Calculated properties

formula & symmetry & system & method & result & lab value \\
\hline
O$_{7}$Y$_{2}$Zr$_{2}$ & #2 & - & DD-r²SCANH with spin-orbit coupling & excess of the least direct gap over the band gap by DD-r2SCANH 0.00 eV & - \\
H$_{2}$Li$_{2}$Pd & #139 & - & phonons alone in r²SCAN, at 300 K & mean free path of electrons at 300 K 38.5 nm & - \\
OS$_{3}$Si$_{2}$ & #5 & window: 120 400 & r²SCAN+D4 & scattering efficiency of the strongest Raman line between 120 and 400 cm⁻¹ 296.3 10⁻⁹ per cm and steradian; scattering efficiency of all the Raman lines between 120 and 400 cm⁻¹, longitudinal ones aside 812.3 10⁻⁹ per cm and steradian; share of the strongest Raman line between 120 and 400 cm⁻¹ in the spectrum's area 23 %; highest vibration at Γ, without the longitudinal shift 963 cm⁻¹ & - \\
LuYO3 & P63/mmc & - & r2SCAN & density 7.08 g/cm³; energy above competing phases 75 meV/atom; cohesive energy 7.18 eV/atom & - \\
Cs$_{2}$NaO$_{9}$P$_{3}$ & #146 & - & r2SCAN & shear modulus 11 GPa; Young's modulus 29 GPa & - \\
As$_{2}$Cd$_{2}$Mg & #142 & - & HSE06 & calculated band gap 0.84 eV & - \\
HfO$_{3}$Zr$_{2}$ & #189 & - & r2SCAN & formation energy -2.88 eV/atom & - \\
Bi$_{4}$Ge$_{3}$S$_{6}$Se$_{6}$ & #161 & - & HSE06 & calculated band gap 2.15 eV & - \\
AlN$_{4}$Zr$_{6}$ & #63 & - & r2SCAN & plasma energy in r2SCAN 3.02 eV; resistivity at 300 K of a square wire 8 nm wide in r2SCAN 47.3 μΩ cm; phonon-limited resistivity at 77 K by Ziman's formula 7.02 μΩ cm; Drude lifetime of the electrons at 300 K in r2SCAN 8.0 fs; rise of the phonon-limited resistivity with temperature at 300 K in r2SCAN 0.415 % per K; ratio of the highest to the lowest resistivity by direction in r2SCAN 3.28 & - \\
MnSnSr & #129 & - & r2SCAN & calculated least direct gap 0.13 eV & - \\
Ga$_{2}$PtTe$_{2}$ & #166 & - & r2SCAN & net magnetic moment 0.00 μB/atom & - \\
BCuO$_{2}$ & #119 & - & DD-RSH-CAM with spin-orbit coupling & calculated excess of the least direct gap over the band gap by DD-RSH-CAM 0.42 eV & - \\
CsGa$_{2}$SbTe$_{2}$ & #115 & - & r²SCAN+rVV10 with independent particles and HSE06's gap & spread of the onset of absorption between polarisations 0.50 eV; electronic permittivity by independent particles 8.33; limiting solar efficiency of a film 500 nm thick 26.1 %; absorption coefficient at 589 nm 3.71 per μm & - \\
GaO$_{4}$V & #2 & - & r²SCAN+U & net magnetic moment 0.00 μB/atom & - \\
O$_{6}$SnTa$_{2}$ & #15 & - & r²SCANh & volume 12.9 Å³/atom & O6SnTa2 (Cc): volume 12.85 Å³/atom (diffraction) \\
Be2BCON3 & P1 & - & rev-vdW-DF2 & net magnetic moment 0.00 μB/atom & - \\
Ag$_{3}$Cd$_{3}$In & #107 & start: r²SCAN & G0W0 from r²SCAN & lifetime of electrons at 2 eV by G0W0 20.9 fs; inelastic mean free path of electrons at 2 eV by G0W0 26.4 nm; lifetime of holes at 2 eV by G0W0 13.5 fs; inelastic mean free path of holes at 2 eV by G0W0 15.8 nm; inelastic mean free path of electrons at 5 eV by G0W0 5.0 nm & - \\
InSe$_{3}$Si & #162 & - & DD-r²SCANH with spin-orbit coupling & excess of the least direct gap over the band gap by DD-r2SCANH 0.38 eV & - \\
Ag$_{2}$CdSe$_{4}$Sn & #7 & - & AMSET without the carriers' screening of phonons (r²SCAN's bands fitted to HSE06's, with spin-orbit coupling) & mobility of holes at 300 K by AMSET 28 cm²/(V s); peak power factor with holes at 300 K by AMSET 6.2 μW/(cm K²); Seebeck coefficient with 10¹⁹ holes per cm³ at 300 K by AMSET 308 μV/K; peak figure of merit with holes at 300 K for an assumed lattice 0.16; mobility of holes at 300 K by AMSET along the second-best axis 26 cm²/(V s); rate at which polar phonons scatter holes in the pure crystal at 300 K 64.2 per ps & - \\
Ga2TiO5 & Pnma & - & r²SCAN, of the electrons alone, at long wavelengths & birefringence 0.290; refractive index 2.079 & - \\
Sb2Te3 & P-3m1 & temperature: 300, bands: hse06, carriers: holes, doping: 19 & AMSET without the carriers' screening of phonons (r²SCAN's bands fitted to HSE06's, with spin-orbit coupling) & Seebeck coefficient with 10¹⁹ holes per cm³ at 300 K by AMSET 94 μV/K; peak power factor with holes at 300 K by AMSET 4.0 μW/(cm K²); peak power factor with holes at 300 K by AMSET along the best axis 4.8 μW/(cm K²); ratio of the best axis's peak power factor with holes at 300 K by AMSET to the worst axis's at that doping 2.0; peak figure of merit with holes at 300 K for an assumed lattice 0.11 & - \\
Na4Pd2O & Pmma & - & r2SCAN & calculated band gap 0.00 eV & - \\
NaS$_{4}$Sc$_{3}$(0001) slab & #166 & - & r²SCAN+rVV10 & surface energy 0.80 J/m2 & - \\
ordered Al$_{2}$Ge$_{0.5}$Si$_{0.5}$Te & #8 & - & r²SCAN+rVV10 & net magnetic moment 0.00 μB/atom & - \\